Task: estimate the DFT (PBE) result for Ti3La4O12 [No. 148].
Answer: a-axis lattice constant 5.597 Å and c 26.38 Å
As measured, Ti3La4O12 (R-3) has a = 5.551, c = 26.178 Å (12R).

Task: estimate the DFT (PBE) result for Cd5SeTe4 [No. 160].
Answer: a-axis lattice constant 4.624 Å and c 56.55 Å

Task: estimate the DFT (PBE) result for LaSrI4 [No. 15].
Answer: a-axis lattice constant 10.36 Å, unit-cell parameter b 15.05 Å, c 7.574 Å, ρ 5.036 g cm⁻³, average nearest-neighbor distance ⟨d_NN⟩ 3.360 Å and cell angle beta (conventional cell) 124.9 deg
Experimentally, it has b = 14.852 Å (single crystal, 293 K, single-crystal X-ray diffraction, on the paper's own axes).

Q: What does DFT (PBE) give for Fe substituting for Zr in cubic BaZrO3 [Pm-3m] (1 in 8)?
A: The a-axis lattice constant is 4.202 Å, the average distance from the dopant site to its 6 nearest neighbors is 2.034 Å and the lattice volume change on a per-atom basis is -2.017 %.

Q: What does DFT (PBE) give for VTaO5 [No. 26]?
A: The a-axis lattice constant is 3.463 Å, the unit-cell parameter b is 5.519 Å, the c is 11.82 Å, the ρ is 4.585 g cm⁻³, the average nearest-neighbor distance ⟨d_NN⟩ is 1.791 Å and the average distance d_avg from Ta to the 5 nearest atoms is 1.947 Å.

Task: estimate the DFT (PBEsol) result for ReZrSi [No. 189].
Answer: a-axis lattice constant 6.936 Å, c 3.401 Å, ρ 10.74 g cm⁻³, average nearest-neighbor distance ⟨d_NN⟩ 2.577 Å and shortest interatomic distance 2.451 Å
In experiments on ReZrSi (P-62m), c = 3.457 Å.

Task: estimate the DFT (PBEsol) result for anatase (TiO2).
Answer: a-axis lattice constant 3.773 Å, c 9.552 Å, ρ 3.902 g cm⁻³, average nearest-neighbor distance ⟨d_NN⟩ 1.929 Å and shortest interatomic distance 1.929 Å
As measured, it has a = 3.782, c = 9.502 Å (anatase) and a density of 3.84 g/cm³ (anatase, specific gravity).

Task: estimate the PBE+D3(BJ) result for Sn5CdO6 [No. 25].
Answer: a-axis lattice constant 3.848 Å, unit-cell parameter b 11.43 Å, c 4.672 Å, ρ 6.481 g cm⁻³, average nearest-neighbor distance ⟨d_NN⟩ 2.195 Å and average spacing between adjacent layers 4.672 Å

Q: What does DFT (PBEsol) give for a phosphorus-on-selenium substitution (PSe) in SnGeSSe [No. 160] (14.3% P doping)?
A: The a-axis lattice constant is 3.967 Å, the c is 19.57 Å, the average distance from the dopant site to its 6 nearest neighbors is 2.709 Å and the lattice volume change on a per-atom basis is -2.419 %.

Task: estimate the DFT (PBE) result for ZrSiC2 [No. 186].
Answer: a-axis lattice constant 3.381 Å, c 10.90 Å, ρ 4.414 g cm⁻³, average nearest-neighbor distance ⟨d_NN⟩ 1.964 Å and shortest interatomic distance 1.868 Å

Q: What does DFT (PBE) give for a slab cut parallel to the (10-10) plane of SnAuLi (slab thickness of about 8 Å)?
A: The a-axis lattice constant is 4.743 Å, the unit-cell parameter b is 6.145 Å, the average nearest-neighbor distance ⟨d_NN⟩ is 2.830 Å and the thickness d from the bottommost to the topmost atom is 6.931 Å.

Q: What does DFT (PBEsol) give for a calcium-on-strontium substitution (CaSr) in cubic SrF2 [No. 225] (substitution level 1/8)?
A: The a-axis lattice constant is 5.716 Å, the average distance from the dopant site to its 8 nearest neighbors is 2.408 Å and the lattice volume change on a per-atom basis is -2.060 %.